First-principles data

Sn2Pb3Se2Te3 (R-3m) by PET-OMat-S (machine-learned potential) -> formation energy -0.42 eV per atom
monoclinic Sn₂Ge₂SeTe₃ (Cm) by WC (remark: doubtful: it includes the strain energy of another functional's geometry) -> formation energy -0.22 eV per atom
tetragonal Cs₂TlCl₅ (I4mm), +1.5% uniaxial strain along [110] by DFT-PBEsol -> volume 35.8 Å³ per atom [lab value: unstrained Cs2TlCl5 (Pnma): volume 32.49 Å³/atom (diffraction)]
trigonal MgZn₅S₄Se₂ (P3m1), at 1 GPa by DFT-PBEsol -> mean electron effective mass 0.16 electron masses
rhombohedral TcCuF₆ (R3̄), +1.5% biaxial strain in the (0001) plane, other dimensions held by DFT-r2SCAN (remark: doubtful: the average over energy may be far from the value at the Fermi level itself, and can even change the other way) -> density of states within about 0.2 eV of the Fermi level 1.534 states/eV per atom
monoclinic C₄H₁₂Cl₂PtS₂ (P2₁/c) by ωB97X -> computed smallest direct gap 9.181 eV
chalcopyrite CuBSe₂, -3% biaxial strain in the (001) plane by vdW-DF-cx -> volume 16.2 Å³ per atom
trigonal Li₂MgNi₃H₉ (P3̄m1), -3% biaxial strain in the (0001) plane by PET-OMat-S (machine-learned potential) -> energy relative to the unstrained cell 7.566 meV/atom, mean in-plane stress, positive in tension -5.622 GPa
triclinic C₄H₆O₂Te₂ (P1̄) by r²SCAN+D3(BJ) (remark: without LO-TO splitting) -> highest zone-center phonon frequency 3154 cm⁻¹
tetragonal CaYSeS (P4mm) by DFT (LDA) -> density of states within about 0.2 eV of the Fermi level 0.284 states/eV per atom
tetragonal Cr₄Al₃ (I4/mmm), +1.6% biaxial strain in the (001) plane, other dimensions held by MACE-MPA-0 (machine-learned potential) -> energy relative to the unstrained cell 6.849 meV/atom, mean in-plane stress, positive in tension 5.019 GPa
Mg2Y3Ga (P-3m1) by mBEEF -> volume 25.9 Å³ per atom
cubic Y₂AuCu (Fm3̄m) by rev-vdW-DF2 -> density of states within about 0.2 eV of the Fermi level 0.572 states/eV per atom, mean Fermi velocity 4.324 10⁵ m/s
Pd9NiSn2 (P4/mmm) by PET-OMat-S (machine-learned potential) (remark: without LO-TO splitting) -> highest zone-center phonon frequency 204 cm⁻¹
rhombohedral Zr₈SiC₃ (R3̄m), at 4 GPa by DFT-PBEsol -> density of states within about 0.4 eV of the Fermi level 0.560 states/eV per atom
NbMo (Imm2) by PBEsol+SOC -> density of states within about 0.2 eV of the Fermi level 0.630 states/eV per atom
monoclinic KPbCoH₆ (Cm) by MACE-MPA-0 (machine-learned potential) -> volume 13.1 Å³ per atom
rhombohedral Mg₂YBiO₆ (R3) by DFT-PBEsol (remark: doubtful) -> hole mass (harmonic mean over directions) 3.308 m_e
trigonal NaLiZnS₂ (P3m1), -0.75% biaxial strain in the (0001) plane by WC -> mean electron effective mass 0.20 electron masses
C8H10BrNO (P-1) by rVV10 -> volume 9.6 Å³ per atom [lab value: volume 10.09 Å³/atom (295 K, diffraction)]
tetragonal LaAlO (P4/nmm), +1% biaxial strain in the (001) plane by OFR2 -> volume 22.3 Å³ per atom
monoclinic Ge₄SiC₅ (Cm) by MACE-MPA-0 (machine-learned potential) (remark: without LO-TO splitting) -> highest zone-center phonon frequency 830 cm⁻¹
monoclinic Cs₃NaO₈ (C2/m) by DFT-r2SCAN -> lowest optical phonon at the zone centre (negative if imaginary) 37.19 cm⁻¹
Ga2AlB2N5 (R3m) by DFT-HSE06 -> computed smallest direct gap 4.628 eV